antimony phosphide (P-1) by HSE06+D3(BJ) → calculated band gap 0.0 eV
Mg6Pd5Sn (Immm) by optPBE-vdW → calculated band gap 0.0 eV
Mg2Ge2P3Sb (C2) by HSE06 → calculated band gap 1.6 eV
HfZrO (P3m1) by LDA (VWN) → calculated band gap 0.0 eV
SbAs2Se6 (C2/c) by HSEsol → calculated band gap 0.0 eV
BaPbAl4S8 (P422) by mBEEF → calculated band gap 3.6 eV
CoPt5Ni6 (Immm) by r2SCAN → calculated band gap 0.0 eV
(110)-oriented YAg2Al surface (Fm-3m), 11.9 Å thick by HISS → calculated band gap 0.0 eV
Na2SiN2 (C2/m) by LDA → calculated band gap 0.0 eV
Cd2Sn2BiSb3 (C2) by HSE06 → calculated band gap 0.0 eV
Ca2Cu2Ga (Immm) by LDA → calculated band gap 0.0 eV
ordered Ge0.375Sn0.375Si0.25 (Cm) by HSE06 → calculated band gap 0.6 eV
Na2ZnPH (P2_1/m) by LDA → calculated band gap 1.4 eV
CuAlSeTe (I2_12_12_1) by HSE06 → calculated band gap 1.9 eV
(010)-oriented Ti5CrN6 surface (C2/m), 13.3 Å thick by PBEsol+DMFT (remark: not the ground state) → calculated band gap 0.0 eV
(001)-oriented YNi4Sn6 surface (I-42m), 4.6 Å thick by HSE06 → calculated band gap 0.0 eV
W4Cr9 (R-3m) by HSEsol → calculated band gap 0.0 eV
(010)-oriented AgHg2InS4 surface (Cm), 4.1 Å thick by HSE06 → calculated band gap 2.8 eV
(100)-oriented Fe4Ni5 surface (I4/mmm), 11.3 Å thick by HISS → calculated band gap 0.0 eV
TaSn3S4Se4 (Pm), 2D form, 3-layer stack by HISS → calculated band gap 0.0 eV
ordered CoSeBr0.5Cl0.5 (P-1) by LDA → calculated band gap 0.3 eV
Sr2TiRuO6 (Fm-3m) by r²SCAN+D3(BJ)-ATM → calculated band gap 0.0 eV
BaCa2Mg2Sn2 (R-3m) by HISS → calculated band gap 0.0 eV
(10-10)-oriented V2W surface (P6_3/mmc), 8.5 Å thick by HSE12 → calculated band gap 0.0 eV
Sr2Zn3O5 (Immm) by HSE06 → calculated band gap 2.0 eV
MnIr2Ga4 (C2/m) by PBEsol → calculated band gap 0.0 eV
(001)-oriented Hf2Sn surface (I4/mmm), 19.2 Å thick by vdW-DF-C09 → calculated band gap 0.0 eV
TiRhSi (Pnma), (100) surface, 9.3 Å film by HSE06 → calculated band gap 0.0 eV
Ca2Pd2Zn (C2/m) by TASK → calculated band gap 0.0 eV
La2Y2Zn3Ga (R3m) by HSE06 → calculated band gap 0.0 eV
aluminum monoselenide, 2D form by HSE06@PBE → calculated band gap 2.8 eV
(10-11)-oriented hexagonal diamond silicon surface, 13.2 Å film with H-terminated surfaces by HSE12s → calculated band gap 1.3 eV [lab value: bulk Si (4-layer polytype, P63/mmc): band gap = 1.2 eV (optical transmission)]